DFT results

Within MVS, rock-salt GaN in Fm-3m, no. 225 (-1% uniaxial strain parallel to [001]) is found to have a computed Eg^dir of 4.015 eV. In experiments on unstrained GaN (wurtzite, P63mc), the band gap is 3.5 eV.

Within PET-OMat-S (machine-learned potential), NbAuLi in Cmme, no. 67 (external pressure of 12 GPa) (remark: without LO-TO splitting) is found to have an ω_max(Γ) of 506 1/cm.

Within DFT (LDA), Li2TlPO4 in I-42m (remark: doubtful: it includes the strain energy of another functional's geometry) is found to have a heat of formation of -2.28 eV/atom.

Au4SnSb in P4/mmm, no. 123 was studied in DFT (r2SCAN), where its V/N equals 20.4 Å³/atom.

NaAgAsCl6 in C2, no. 5 was studied in r2SCAN+SOC, where its V/N equals 25.7 Å³/atom.

Cd2Si2PSbAs2 in C2, no. 5 (+2% uniaxial strain parallel to [010]) was studied in DFT (LDA), where its V/N equals 23.8 Å³/atom.

Within DFT (PBEsol), K2PbSb2 in Ibam, no. 72 is found to have a heat of formation of -0.21 eV/atom.

Within DFT (LDA), ZrSn2S5Se in P3m1, no. 156 ((0001) in-plane biaxial strain of +1.6%) is found to have a V/N of 22.2 Å³/atom.